Calculated properties

[HISS] MoNi2Ru (space group I4/mmm, no. 139): density of states within about 0.2 eV of the Fermi energy = 0.756 states/eV per atom, average vF = 4.247 10⁵ m/s
[HSE06] KLaSeTe (space group R3m, no. 160): E_f = -1.86 eV per atom
[revTPSS] MnNi2Sc (space group P4/mmm, no. 123): computed bandgap = 0.00 eV
[TPSS] rocksaline MgMoN2, under uniaxial strain of -2% in the [0001] direction: computed bandgap = 0.58 eV
[r2SCAN] MoP2Ti (space group P-3m1, no. 164): density of states within about 0.2 eV of the Fermi energy = 0.459 states/eV per atom, average vF = 3.197 10⁵ m/s, directionally averaged bare plasma frequency = 3.383 eV, basal-plane Drude plasma energy ħω_p = 3.557 eV, c-axis unscreened plasma energy = 3.005 eV, (ρλ)_avg over directions = 17.00 10⁻¹⁶ Ω m²
[PBEsol] HgLaMg2P3 (space group P63/mmc, no. 194) (remark: doubtful: differences from other cells or methods may come from unequal k-meshes, smearings or other settings; without LO-TO splitting): highest-frequency Γ mode without LO–TO splitting = 365 cm-1
[PBEsol] ordered MgSe0.125S0.125Te0.75 (space group Pm, no. 6): E_f = -0.94 eV per atom
[HSE06] W2AlInO8 (space group Cm): highest Gamma-point phonon wavenumber of the calculated cell = 880.5 cm-1, mixing enthalpy with respect to C2/m WAlO4 and C2/m WInO4 = 19.08 meV/atom
[r2SCAN] NbO4Sc (space group Cmc21, no. 36), biaxially strained by +2.4% in the (001) plane: average volume per atom = 13.1 Å³/atom
[PBEsol] Ta3MoW4 (space group P4/mmm): E_f = -0.10 eV per atom
[PBEsol] Ta2Ru2RhCo3 (space group C2/m): average volume per atom = 13.1 Å³/atom
[PBEsol] ordered BaSe0.2S0.6Te0.2 (space group Cm, no. 8): average volume per atom = 34.4 Å³/atom
[r²SCAN+D3(BJ)-ATM] Ag2ZnSiO4 (space group Pc), -0.5% uniaxial strain along [001]: average volume per atom = 12.8 Å³/atom; vs observed: unstrained Ag2ZnSiO4 (Pc): volume 12.98 Å³/atom (diffraction)
[PBEsol] FSY (space group Pnma, no. 62): frequency of the lowest Γ-point optical mode (negative values denote imaginary frequencies) = 40.07 cm-1, average high-frequency dielectric constant = 4.611, directionally averaged long-wavelength refractive index = 2.147
[PET-OMAD-S (machine-learned potential)] ordered Cs1.5Rb0.5NaP (space group P3m1, no. 156): average volume per atom = 35.7 Å³/atom
[PET-MAD-S 1.6 (machine-learned potential)] Al2S3 (space group Imm2): orientation-averaged phonon thermal conductivity at room temperature = 18.70 W/m-K, directionally averaged lattice thermal conductivity at room temperature without isotope scattering = 18.99 W/m-K
[vdW-DF-cx] AgCo7 (space group P4/mmm, no. 123): magnetization M = 1.42 μB per atom
[PET-MAD-S 1.6+D3(BJ) (machine-learned potential)] C2F6S (space group P21/m, no. 11), at p = 1 GPa: average volume per atom = 12.5 Å³/atom
[PET-OMAD-S (machine-learned potential)] AlCaHfPt2 (space group I-4m2, no. 119): E_f = -0.93 eV per atom
[r2SCAN] Al6Si5 (space group R-3c): average volume per atom = 19.3 Å³/atom
[HSE06] BaO3Pd (space group C2/m, no. 12): computed minimum direct energy gap = 3.434 eV
[PBEsol] ordered Ba0.2Sr0.6Ca0.2O (space group Cm, no. 8): average high-frequency dielectric constant = 3.990, directionally averaged long-wavelength refractive index = 1.998
[r2SCAN] IrRu3 (space group Pmmm, no. 47): density of states within about 0.2 eV of the Fermi energy = 0.920 states/eV per atom, average vF = 5.915 10⁵ m/s, directionally averaged bare plasma frequency = 9.704 eV, (ρλ)_avg over directions = 4.062 10⁻¹⁶ Ω m²
[PBEsol] Sn2GeSi (space group P3m1): bulk elastic modulus = 55 GPa